First-principles data

Experiment gives unstrained GeO2 (rutile, P42/mnm) a band gap of 4.68 eV.
Task: estimate the GW (G0W0@PBE) result for argutite (GeO2) (uniaxial strain ∥ [001]: -3.6%).
Answer: calculated smallest direct gap 4.165 eV

Q: What does PBE0@PBE give for orthorhombic Ta2Pt3Se8 (space group #55) ((001) plane strained biaxially by -3%)?
A: The calculated smallest direct gap is 1.853 eV.

In the lab, AlGaO3 (alloy, R-3c) shows a band gap of 6.45 eV (film, XPS energy-loss onset).
Task: estimate the HSE06@PBE result for rhombohedral AlGaO3 (space group #155) (+2% biaxial strain in (0001), no Poisson relaxation).
Answer: calculated smallest direct gap 5.351 eV

In the lab, MgGeN2 (Pna21) shows a band gap of 4.28 eV (film, optical transmittance).
Task: estimate the WC result for orthorhombic MgGeN2 (space group Pna21).
Answer: calculated smallest direct gap 2.789 eV

When Ag2S (P21/c) is measured, the band gap is 1.0 eV (diffuse reflectance spectroscopy).
Task: estimate the DFT-PBE result for cubic Ag2S (space group #224).
Answer: calculated smallest direct gap 1.717 eV

Q: What does WC give for an isolated sheet of CdI2 (both in-plane lattice constants changed by +0.75%)?
A: The calculated smallest direct gap is 2.761 eV.

Task: estimate the HSE06@PBE result for rhombohedral Ta2AgLiO6 (space group #146) ((0001) plane strained biaxially by -3%).
Answer: calculated smallest direct gap 4.155 eV

Q: What does GFN1-xTB (tight binding) give for an isolated sheet of MoW2S5Se?
A: The calculated smallest direct gap is 1.856 eV.